At the AM05 level, V$_{4}$SrCs$_{2}$O$_{12}$ (P4/mmm, tetragonal) (-3% uniaxial deformation along [001]) shows a calculated band gap of 2.62 eV.
According to HSE06 hybrid DFT, a sheet of HfS2 has a calculated band gap of 1.95 eV.
At the HSE06 hybrid DFT level, AgGaSeTe (Cm) (on the lattice of InGaSeTe) shows a calculated band gap of 0.00 eV.
At the HSE06 hybrid DFT level, SnZr$_{3}$O$_{8}$ (Pm$\bar{3}$m, cubic) shows a calculated band gap of 1.97 eV.
At the DFT-LDA level, Ag$_{2}$NaPS$_{4}$ (I$\bar{4}$2m, tetragonal) shows a calculated band gap of 1.45 eV.
At the LDA (VWN) level, magnesium silicon nitride (MgSiN$_{2}$) (P3m1, trigonal) (at p = 3 GPa) shows a calculated band gap of 1.65 eV. In the lab, MgSiN2 (wurtzite-type superstructure, orthorhombic, Pna21) at ambient pressure shows a band gap of 5.6 eV (powder, X-ray absorption and emission spectroscopy).
According to DFT (PBEsol), hcp Ni (P63/mmc) (-2.4% biaxial strain in the (11-20) plane) has a calculated band gap of 0.00 eV. Experimentally, unstrained Ni (Fm-3m) has a band gap of 0 eV (a metal, no gap).
At the DFT (PBEsol) level, GeSiO$_{4}$ (Cmmm, orthorhombic) (-1.2% uniaxial deformation along [001]) shows a calculated band gap of 3.16 eV.
According to HSEsol, Ti$_{3}$HfN$_{4}$ (Pm$\bar{3}$m, cubic) has a calculated band gap of 0.00 eV.
At the DFT (PBE) level, Sn$_{2}$Co$_{3}$Ag$_{3}$ (R3m, rhombohedral) (NM calculation) shows a calculated band gap of 0.00 eV.
At the r2SCANh level, TiSc$_{2}$SiO$_{7}$ (Cm, monoclinic) shows a calculated band gap of 5.42 eV.
According to GFN1-xTB (tight binding), MoNbS$_{4}$ (P$\bar{6}$m2, hexagonal) (-1% uniaxial deformation along [11$\bar{2}$0]) has a calculated band gap of 0.00 eV.